PtAs₂ in Pa3̄ / PET-OMAD-S (machine-learned potential) (remark: without LO-TO splitting) / top zone-centre optical mode: 275 cm-1
ZrSi₂C₃ in Imm2 / r²SCAN / frequency of the lowest Γ-point optical mode (negative values denote imaginary frequencies): 177.1 cm-1 / isotropic average of the lattice thermal conductivity tensor at room temperature: 43.36 W/m·K / κ_l,avg (300 K, no isotope scattering): 47.25 W/m·K
SrMgZn in P4/nmm / WC / calculated band gap E_g: 0.00 eV
CsBaSbBr₆ in P312 / DFT-LDA (remark: doubtful: it relaxed to a cell whose proportions differ from the given one's by over 8%) / bulk modulus B_0: 13 GPa
Ta₄CN₃ in Cmm2 / PET-OMat-S (machine-learned potential) / atomic volume: 11.1 Å3/atom
PbCdSnS3 in P3m1 / vdW-DF3-opt1 / ΔE_f: -0.60 eV atom⁻¹
HfPdCuIn in F4̄3m / r²SCAN / ΔE_f: -0.49 eV atom⁻¹
D022 TaAl3 in I4/mmm, -0.5% biaxial strain in the (100) plane / PET-OMat-S (machine-learned potential) / atomic volume: 15.9 Å3/atom; vs experiment: unstrained TaAl3 (I4/mmm): volume 15.75 Å³/atom (293 K, diffraction)